1. CoNi2Cu2 (No. 166): DFT-PBEsol lattice constant a 2.471 Å, lattice constant c 30.43 Å, density 9.394 g/cm³, mean distance to the nearest neighbour 2.448 Å
2. Pb3ZrTi2O9 (No. 6): DFT-PBEsol lattice constant a 5.785 Å, lattice constant b 3.967 Å, lattice constant c 8.937 Å, density 8.005 g/cm³, mean distance to the nearest neighbour 2.023 Å, β of the conventional cell 105.6 °
3. CsLiVO3 (No. 63): PBE+U lattice constant a 5.520 Å, lattice constant b 13.85 Å, lattice constant c 5.463 Å
4. TaNbCN (No. 8): DFT-PBEsol lattice constant a 7.676 Å, lattice constant b 2.976 Å, lattice constant c 5.154 Å, density 11.39 g/cm³, mean distance to the nearest neighbour 2.213 Å, β of the conventional cell 132.1 °
5. CdZnW2O8 (No. 3): DFT (LDA) lattice constant a 4.782 Å, lattice constant b 5.769 Å, lattice constant c 4.970 Å, density 8.157 g/cm³, mean distance to the nearest neighbour 1.886 Å, β of the conventional cell 90.90 °
6. Ge2SbGaTe5 (No. 156), (0001) in-plane biaxial strain of +3%: rev-vdW-DF2 lattice constant a 4.320 Å, lattice constant c 16.15 Å, density 6.199 g/cm³, mean distance to the nearest neighbour 2.959 Å, shortest distance from Ga to its first shell of neighbours 2.826 Å, longest distance from Ga to its first shell of neighbours 3.111 Å
7. AgBiO2 (No. 99), pressure: 1.5 GPa: DFT-PBEsol lattice constant a 4.033 Å, lattice constant c 3.577 Å, density 9.959 g/cm³, mean distance to the nearest neighbour 2.272 Å
8. K2MnNiF6 (No. 160): PBE+U lattice constant a 5.963 Å, lattice constant c 30.04 Å
9. AuSn4 (No. 68), +2.4% uniaxial strain parallel to [001]: DFT (LDA) lattice constant a 6.450 Å, lattice constant b 11.58 Å, lattice constant c 6.548 Å, density 9.125 g/cm³, mean distance to the nearest neighbour 2.851 Å, shortest distance from Au to its first shell of neighbours 2.851 Å; vs measured: AuSn4 (Ccce): a = 6.547, b = 11.757, c = 6.496 Å (X-ray diffraction, on the paper's own axes); unstrained AuSn4 (Aea2): density = 8.931 g/cm³ (297.8 K, specific gravity of alloy at this composition)
10. Bi3Te2Se (P3m1), +1% biaxial strain in the (0001) plane: PBE+D3(BJ) lattice constant a 4.405 Å, lattice constant c 23.08 Å, density 8.232 g/cm³, mean distance to the nearest neighbour 3.045 Å, shortest distance from Se to its first shell of neighbours 2.920 Å, longest distance from Se to its first shell of neighbours 2.937 Å
11. dyscrasite (Ag3Sb) (No. 25), (100) in-plane biaxial strain of -2%: DFT (r2SCAN) lattice constant a 3.298 Å, lattice constant b 4.617 Å, lattice constant c 5.136 Å, density 9.457 g/cm³, mean distance to the nearest neighbour 2.904 Å, shortest distance from Ag to its first shell of neighbours 2.878 Å; vs measured: Ag3Sb (Pmm2): a = 2.979, b = 4.813, c = 5.215 Å (diffraction, on the paper's own axes); unstrained Ag3Sb (dyscrasite, Pmm2): density = 9.74 g/cm³
12. LiScS2 (R-3m), -3% biaxial strain in the (0001) plane: DFT-PBEsol lattice constant a 3.537 Å, lattice constant c 18.30 Å, density 2.916 g/cm³, mean distance to the nearest neighbour 2.539 Å, shortest distance from Li to its first shell of neighbours 2.568 Å, longest distance from Li to its first shell of neighbours 2.568 Å; vs measured: unstrained LiScS2 (R-3m): a = 3.687 Å (powder diffraction)
13. LaIr3GeSi (No. 191): DFT-PBEsol lattice constant a 5.600 Å, lattice constant c 7.511 Å, density 13.29 g/cm³, mean distance to the nearest neighbour 2.580 Å
14. HfTiSi4 (Amm2), -1.2% uniaxial strain along [100]: DFT-PBEsol lattice constant a 3.556 Å, lattice constant b 3.598 Å, lattice constant c 13.93 Å, density 6.314 g/cm³, mean distance to the nearest neighbour 2.511 Å, shortest distance from Si to its first shell of neighbours 2.391 Å
15. NiBrI (No. 160), (0001) in-plane biaxial strain of +3%: PBE+D3(BJ) lattice constant a 3.897 Å, lattice constant c 17.93 Å, density 5.607 g/cm³, mean distance to the nearest neighbour 2.646 Å, shortest distance from I to its first shell of neighbours 2.692 Å, longest distance from I to its first shell of neighbours 2.692 Å
16. WMoTe4 (P-6m2): PBE+D3(BJ) lattice constant a 3.497 Å, lattice constant c 13.71 Å, density 9.037 g/cm³, mean distance to the nearest neighbour 2.720 Å
17. MnIr3 (No. 63): DFT-PBEsol lattice constant a 5.380 Å, lattice constant b 9.325 Å, lattice constant c 4.266 Å, density 19.60 g/cm³, mean distance to the nearest neighbour 2.625 Å, shortest distance from Ir to its first shell of neighbours 2.625 Å
18. SbBN2 (No. 160), (0001) in-plane biaxial strain of -1.6%: DFT-PBEsol lattice constant a 2.839 Å, lattice constant c 17.58 Å, density 6.522 g/cm³, mean distance to the nearest neighbour 1.720 Å, shortest distance from B to its first shell of neighbours 1.537 Å, longest distance from B to its first shell of neighbours 1.685 Å
19. SrZrPt2Bi2 (No. 160): DFT-PBEsol lattice constant a 4.670 Å, lattice constant c 23.98 Å, density 10.85 g/cm³, mean distance to the nearest neighbour 2.777 Å, shortest distance from Sr to its first shell of neighbours 3.050 Å, longest distance from Sr to its first shell of neighbours 3.402 Å
20. TaNbN2 (No. 174), (0001) in-plane biaxial strain of +3%: DFT-PBEsol lattice constant a 5.339 Å, lattice constant c 5.711 Å, density 10.67 g/cm³, mean distance to the nearest neighbour 2.108 Å, shortest distance from N to its first shell of neighbours 2.070 Å, longest distance from N to its first shell of neighbours 2.193 Å
21. Cs2RbTaO8 (No. 121): DFT (LDA) lattice constant a 7.205 Å, lattice constant c 7.696 Å, density 5.488 g/cm³, mean distance to the nearest neighbour 1.848 Å
22. Ti4WC5 (No. 166): DFT-PBEsol lattice constant a 3.037 Å, lattice constant c 37.38 Å, density 7.265 g/cm³, mean distance to the nearest neighbour 2.145 Å, shortest distance from Ti to its first shell of neighbours 2.136 Å, longest distance from Ti to its first shell of neighbours 2.161 Å
23. HfSnO4 (No. 109): DFT-PBE lattice constant a 6.864 Å, lattice constant c 6.499 Å, density 7.835 g/cm³, mean distance to the nearest neighbour 2.094 Å
24. corderoite (Hg3S2Cl2) (I213), at 2 GPa: DFT-PBE lattice constant a 8.985 Å, density 6.746 g/cm³, mean distance to the nearest neighbour 2.555 Å, shortest distance from S to its first shell of neighbours 2.432 Å, longest distance from S to its first shell of neighbours 2.432 Å, change in volume -6.894 %; vs measured: Hg3S2Cl2 (corderoite, I213) at ambient pressure: density = 6.827 g/cm³ (from X-ray cell); Hg3S2Cl2 (α, cubic, I213) at ambient pressure: a = 8.949 Å